Calculated properties

Ti5CoSn3 (P63/mcm) by r²SCAN => volume per atom 17.7 A^3/atom
monoclinic C₃H₅N₂NaO₄S (P2₁/c) by r2SCAN+rVV10 => volume per atom 10.0 A^3/atom; vs expt.: volume = 10.52 Å³/atom (298 K, diffraction)
rhombohedral Sr₆La₂Al₅Ta₃O₂₄ (R3̄m) by r²SCAN => volume per atom 11.6 A^3/atom
orthorhombic ZnTi₂O₂(PO₄)₂ (Fdd2) by r²SCAN => volume per atom 11.8 A^3/atom
ScMgRh4Ga2 (P4/mmm) by r²SCAN => volume per atom 14.3 A^3/atom
hexagonal CaCuSi (calcium copper silicide) (P6̄m2) by r²SCAN => volume per atom 20.0 A^3/atom
Ti8MnSn2 (Immm) by r²SCAN => volume per atom 17.4 A^3/atom
Y2RuZn2 (Immm) by r²SCAN => volume per atom 20.2 A^3/atom
AgPu(PO4)2 (P-1) by r²SCAN => volume per atom 14.7 A^3/atom
monoclinic La₂Mo₂C₃ (lanthanum molybdenum carbide) (C2/m) by r²SCAN => volume per atom 16.5 A^3/atom
monoclinic SrZnSi (strontium zinc silicide) (C2/m) by r²SCAN => volume per atom 22.0 A^3/atom
monoclinic intermetallic VPd₂Cu₂ (C2/m) by r²SCAN => volume per atom 13.3 A^3/atom
monoclinic ZnVTeO₆ (C2/c) by r²SCAN => volume per atom 11.0 A^3/atom
orthorhombic intermetallic MgPdPtAg (Pmmm) by r²SCAN => volume per atom 15.8 A^3/atom
rhombohedral intermetallic La₂Ni₁₅In₂ (R3̄m) by r²SCAN => volume per atom 13.7 A^3/atom
tetragonal Sr₄PbO₅ (strontium lead oxide) (I4) by r²SCAN => volume per atom 17.3 A^3/atom
tetragonal intermetallic Zr₃NiRu₂ (P4/mmm) by r²SCAN => volume per atom 17.0 A^3/atom
cubic intermetallic MgAg₂Au (F4̄3m) by r²SCAN => volume per atom 17.4 A^3/atom
K2IF5 (P-1) by r²SCAN => volume per atom 19.5 A^3/atom
orthorhombic intermetallic Hf₄Mn₃Ir (Pmmm) by r²SCAN => volume per atom 17.5 A^3/atom
hexagonal intermetallic LiHoSn (P6₃mc) by r²SCAN => volume per atom 22.7 A^3/atom
orthorhombic Li₂PdTeO₆ (Pnn2) by r²SCAN => volume per atom 10.3 A^3/atom
rhombohedral intermetallic Sr₂Zn₁₂Al₅ (R3̄m) by r²SCAN => volume per atom 17.0 A^3/atom
hexagonal intermetallic YPt₃Cu₂ (P6/mmm) by r²SCAN => volume per atom 16.7 A^3/atom